Computed values

crystal  space group  method  remark  result  experiment
Eu<sub>2</sub>GeSe<sub>4</sub>  P2<sub>1</sub>/m  r2SCAN+rVV10  -  V/N 26.9 A^3/atom  Eu2GeSe4 (P21): volume 28.02 Å³/atom (diffraction)
orthorhombic barium metaniobate  C222<sub>1</sub>  DFT (r2SCAN)  -  stiffness coefficient c<sub>11</sub> 158 GPa; stiffness coefficient c<sub>12</sub> 39.2 GPa; stiffness coefficient c<sub>13</sub> 30.7 GPa; stiffness coefficient c<sub>22</sub> 226 GPa; stiffness coefficient c<sub>23</sub> 86.7 GPa; stiffness coefficient c<sub>33</sub> 202 GPa  -
Ni<sub>4</sub>Cu<sub>3</sub>  I4/mmm  DFT (r2SCAN)  -  V/N 10.9 A^3/atom  -
Hf<sub>10</sub>Ge<sub>7</sub>  P-31m  DFT (r2SCAN)  -  mean imaginary dielectric constant ε₂ due to interband transitions at wavelengths of 800 to 2500 nm 31  -
Ba<sub>2</sub>FePtO<sub>6</sub>  R-3m  r2SCAN+U  -  ω<sub>p</sub> 0.51 eV; root-mean-square Fermi velocity 0.70 ×10⁵ m/s; ρ·λ 139 ×10⁻¹⁶ Ω m²; ω<sub>p</sub>,min 0.40 eV; ω<sub>p</sub>,max 0.56 eV; resistivity × MFP along the best axis 122 ×10⁻¹⁶ Ω m²  -
HfZrTiNi<sub>4</sub>As<sub>4</sub>  Pm  DFT (r2SCAN)  -  ω<sub>p</sub> 1.12 eV; root-mean-square Fermi velocity 1.89 ×10⁵ m/s; ρ·λ 84.3 ×10⁻¹⁶ Ω m²; ω<sub>p</sub>,min 0.89 eV; ω<sub>p</sub>,max 1.24 eV; resistivity × MFP along the best axis 72.1 ×10⁻¹⁶ Ω m²  -
Tl<sub>6</sub>UO<sub>12</sub>  R-3  r2SCAN shifted to the HSE06 gap  -  refractive index for 589 nm light polarised normal to the c axis 2.62; refractive index along the c axis at 589 nm 2.48  -
Te  R-3m  r2SCAN+rVV10 shifted to the HSE06 gap  -  calculated onset energy in excess of the band gap E<sub>g</sub> 0.31 eV; photon energy at which the direct absorption coefficient reaches 10 μm⁻¹ 0.98 eV; α<sub>dir</sub>(589 nm) 120 per μm; ideal solar cell efficiency η (thickness L = 0.5 μm, direct absorption) 11.3 %  -
Sr<sub>6</sub>InSi<sub>2</sub>  Immm  DFT (r2SCAN)  -  ω<sub>p</sub> 1.95 eV; root-mean-square Fermi velocity 2.97 ×10⁵ m/s; ρ·λ 52.1 ×10⁻¹⁶ Ω m²; ω<sub>p</sub>,min 0.77 eV; ω<sub>p</sub>,max 2.66 eV; resistivity × MFP along the best axis 36.2 ×10⁻¹⁶ Ω m²  -
LaPdSb  F-43m  r2SCAN+rVV10  -  Sb 5s orbital occupancy per atom 1.5; barycentre of the filled part of the Sb 5s band referenced to the valence band edge E<sub>v</sub> -9.31 eV; Sb 5p orbital occupancy per atom 3.7; barycentre of the filled part of the Sb 5p band referenced to the valence band edge E<sub>v</sub> -2.44 eV  -
Ag2Au6Sb  C2/m  DFT (r2SCAN)  -  total DOS at the Fermi energy calculated with SOC 0.36 per eV per atom  -
Sc6Rh2Au  Immm  DFT (r2SCAN)  -  formation energy from the elements -0.68 eV atom⁻¹  -
Zn2Co3O8  P-1  r2SCAN+U  -  largest sphere-integrated spin magnetisation 1.01 μB  -
Rb<sub>3</sub>Ac<sub>2</sub>ScTe<sub>6</sub>  C2/m  r2SCAN+rVV10  -  electric field gradient V<sub>zz</sub> at Sc -0.26 ×10²¹ V/m²; EFG asymmetry (Sc) 0.35; unsigned quadrupole coupling constant (QCC) of Sc 1.38 MHz; highest pure quadrupole resonance frequency of scandium 0.293 MHz; electric field gradient V<sub>zz</sub> at Ac 7.24 ×10²¹ V/m²; EFG asymmetry (Ac) 0.05  -
hexagonal Ru2NdBa3O9  #176  DFT (r2SCAN)  4f levels left out; 4f moments left out  calculated logarithmic volume derivative of the minimum direct bandgap 2.39 eV; log-log slope of magnetic moment versus volume 0.14; bulk modulus of elasticity 123 GPa  -
SrCa<sub>2</sub>Pd<sub>2</sub>  P4/mbm  DFT (r2SCAN)  -  absorption cross section per unit volume of a small sphere in water from 400 to 700 nm 32 μm²/μm³; absorption cross section per unit volume of a small sphere in water from 700 to 1350 nm 5.5 μm²/μm³  -
La2MgAu4Sn3  P-4m2  DFT (r2SCAN)  -  ε<sub>2</sub> at 0.5 eV excluding the intraband (Drude) term 62; ε<sub>2</sub> at 0.75 eV excluding the intraband (Drude) term 34; ε<sub>2</sub> at 1 eV excluding the intraband (Drude) term 27; ε<sub>2</sub> at 1.25 eV excluding the intraband (Drude) term 18; ε<sub>2</sub> at 1.5 eV excluding the intraband (Drude) term 18; ε<sub>2</sub> at 2 eV excluding the intraband (Drude) term 18  -
Mg<sub>8</sub>SnBi<sub>2</sub>  C2/m  DFT (r2SCAN)  -  total DOS at the Fermi energy calculated with SOC 0.37 per eV per atom  -
BiU3N4  P4/mmm  DFT (r2SCAN)  -  magnetic moment per atom 0.13 μ_B/atom  -
Y<sub>5</sub>SiS<sub>4</sub>  I4/m  DFT (r2SCAN)  -  ε<sub>2</sub> at 0.5 eV excluding the intraband (Drude) term 22; ε<sub>2</sub> at 0.75 eV excluding the intraband (Drude) term 7.2; ε<sub>2</sub> at 1 eV excluding the intraband (Drude) term 3.3; ε<sub>2</sub> at 1.25 eV excluding the intraband (Drude) term 1.8; ε<sub>2</sub> at 1.5 eV excluding the intraband (Drude) term 1.2; ε<sub>2</sub> at 2 eV excluding the intraband (Drude) term 3.3  -
Ni<sub>3</sub>Pt  Imm2  DFT (r2SCAN)  -  reflectance at 450 nm 64 %; reflectance at 550 nm 68 %; reflectance at 633 nm 70 %; reflectance at 650 nm 70 %  -
BaPdO<sub>3</sub>  C2/m  DFT (r2SCAN)  -  V/N 14.9 A^3/atom  -
La<sub>2</sub>RhAgZn<sub>4</sub>  Amm2  DFT (r2SCAN)  elastically unstable  stiffness coefficient c<sub>44</sub> -5.4 GPa; stiffness coefficient c<sub>55</sub> 23.8 GPa; stiffness coefficient c<sub>66</sub> 47.4 GPa  -
FeCoGaSi  F-43m  DFT (r2SCAN)  -  mean Fe Bader volume 11.0 Å3; mean Co Bader volume 11.3 Å3; mean Ga Bader volume 10.2 Å3; mean Si Bader volume 11.4 Å3  -